DFT results

crystal, symmetry, case, method, remark, calculated band gap [eV], measured
RbAgSiF6, P312, -, DFT-HSE06, -, 5.4, -
Al2Ge3, Fmmm, -, DFT-PBEsol, -, 0.0, -
ZnInAsS, R3m, -, DFT-PBEsol, -, 0.0, -
Sr2Cu3O5, Cmmm, +2% biaxial strain in the (010) plane, SOGGA, -, 0.0, -
silver gallium telluride, F-43m, -, DFT-r2SCAN, -, 0.0, AgGaTe2 (I-42d): band gap = 1.36 eV
Al3In5N4As4, R3m, -, DFT-PBEsol, -, 0.0, -
ZrMo2O8, P-3m1, -1% uniaxial strain along [1-100], HSE06+D3, -, 4.7, -
Ruddlesden-Popper barium orthostannate, I4/mmm, -, DFT-HSE06, -, 4.4, -
beta-ZrSi, Cmcm, +2.25% uniaxial strain along [100], DFT-HSE06, -, 0.0, "unstrained ZrSi (B27, Pnma): band gap = 0 eV (metallic, no gap)"
Cd3MgSe3Te, Pmm2, lattice fixed to that of MgPb3Se3Te, DFT-HSE06, "doubtful: a control may not isolate what it is meant to, or may not be quite as described", 0.4, -
La2CdS4, Fd-3m, -, DFT (LDA), -, 0.9, "La2CdS4 (Th3P4 type, I-43d): band gap = 2.6 eV"
C6H4BrNO, P21, external pressure of 3 GPa, HSE06+D3(BJ), -, 2.3, -